Q: What does HSE06 give for the strontium cobalt rhodium phosphide SrCoRh4P2 (Immm)?
A: The computed VBM–CBM gap is 0.00 eV.

Task: estimate the LDA result for C14H24Ge2 (C2/m).
Answer: computed VBM–CBM gap 4.47 eV

Q: What does LDA give for CO2-III (at 4 GPa)?
A: The computed VBM–CBM gap is 6.57 eV.

Q: What does PBEsol give for intermetallic MoRh6Sn (P4/mmm) ((001)-plane biaxial strain: +2%)?
A: The computed VBM–CBM gap is 0.00 eV.

Task: estimate the SCAN0 result for NiAs-type MgTe (P63/mmc) (+0.5% uniaxial strain along [1-100]).
Answer: computed VBM–CBM gap 2.45 eV
Experiment gives unstrained MgTe (F-43m) a band gap of 3.5 eV (quoted in the Experimental column of Table 1).

Q: What does M11 give for the scandium silver tin selenide ScAgSn2Se4 (P-1) (P-1 site ordering)?
A: The computed VBM–CBM gap is 5.22 eV.

Q: What does HSE06 give for the magnesium rhodium cobalt carbide MgRhCo2C (P4/mmm)?
A: The computed VBM–CBM gap is 0.00 eV.

Task: estimate the r²SCAN+D3(BJ) result for AuAsS (Pca21) (+3% (001) biaxial strain, out-of-plane dimension fixed).
Answer: computed VBM–CBM gap 0.61 eV

Q: What does HSE06 give for the sodium lanthanum scandium telluride Na2LaScTe4 (P2/m)?
A: The computed VBM–CBM gap is 1.71 eV.

Task: estimate the GW (G0W0@PBE) result for the tantalum niobium oxide TaNbO5 (Pm) ((001)-plane biaxial strain: +2.4%).
Answer: computed VBM–CBM gap 2.54 eV

Q: What does r²SCAN give for Ag3CuAl4 (Pmmm)?
A: The computed VBM–CBM gap is 0.00 eV.

Q: What does r²SCAN give for intermetallic YFeGa5 (P4/mmm)?
A: The computed VBM–CBM gap is 0.00 eV.

Q: What does HSE06 give for TlCdSbBr6 (P312)?
A: The computed VBM–CBM gap is 3.32 eV.

Q: What does HSE06 give for CdGa2SiAs4 (I-42m)?
A: The computed VBM–CBM gap is 1.18 eV.

Task: estimate the GW (G0W0@PBE) result for NaBaTiBiO6 (F-43m) (+1% (001) biaxial strain, out-of-plane dimension fixed).
Answer: computed VBM–CBM gap 2.23 eV

Q: What does rev-vdW-DF2 give for Nb2GeSe2 (R-3m) (-2.4% uniaxial strain along [1-100])?
A: The computed VBM–CBM gap is 0.00 eV.

Task: estimate the HSE06 result for GaBPAs (R3m) ((0001)-plane biaxial strain: +1.2%).
Answer: computed VBM–CBM gap 1.50 eV

Task: estimate the r²SCAN result for the cesium rubidium rhenium oxide CsRb2ReO4 (P-421m).
Answer: computed VBM–CBM gap 2.40 eV

Task: estimate the LC-ωPBE+SOC result for the strontium gold phosphide Sr2AuP (R3m).
Answer: computed VBM–CBM gap 4.82 eV

Q: What does HSE06 give for the tin magnesium oxide Sn2MgO3 (Pmn21)?
A: The computed VBM–CBM gap is 1.97 eV.

Q: What does HISS give for the zirconium hafnium aluminum nitride Zr4HfAlN6 (C2/m) ((001)-plane biaxial strain: +0.5%)?
A: The computed VBM–CBM gap is 0.00 eV.

Task: estimate the r²SCAN+SOC result for intermetallic BaRh2Sn (P63/mmc) (-3% (10-10) biaxial strain, out-of-plane dimension fixed).
Answer: computed VBM–CBM gap 0.00 eV

Q: What does HSE06 give for Mg2TiSiN4 (Pmn21) (+1.5% biaxial strain in the (001) plane, other dimensions held)?
A: The computed VBM–CBM gap is 3.91 eV.

Task: estimate the revTPSS result for Mg4S2SeTe (P-4m2).
Answer: computed VBM–CBM gap 1.79 eV

Task: estimate the mBEEF result for TiIr3SiGe (P-6m2) (at the lattice parameters of TiNi3SiGe).
Answer: computed VBM–CBM gap 0.00 eV

Task: estimate the HSE06 result for the strontium nickel bromide SrNiBr6 (R-3).
Answer: computed VBM–CBM gap 1.32 eV

Task: estimate the HSE06 result for CuAuBi2Te6 (Cm).
Answer: computed VBM–CBM gap 0.63 eV

Q: What does MS-B86bl give for intermetallic MoRh8 (I4/mmm)?
A: The computed VBM–CBM gap is 0.00 eV.

Task: estimate the PBEsol result for Mg3RuPd2InGa2 (Amm2).
Answer: computed VBM–CBM gap 0.00 eV

Q: What does r²SCAN give for Ga2TaSbO8 (Cmmm)?
A: The computed VBM–CBM gap is 2.26 eV.

Q: What does HSE06 give for BaSrPt (P4/nmm)?
A: The computed VBM–CBM gap is 0.00 eV.

Q: What does BEEF-vdW give for the chromium tungsten silicide Cr6WSi (Pm-3)?
A: The computed VBM–CBM gap is 0.00 eV.